In experiments on MoN (P63mc), the volume is 10.01 Å³/atom (diffraction). Calculations on rock salt MoN (no spin) with DFT-r2SCAN yield a cell volume per atom of 10 Å^3/atom. Calculations on Hf₃Nb₃N in Fd-3m with DFT-r2SCAN yield a total magnetic moment per atom of 0.0 μ_B/atom.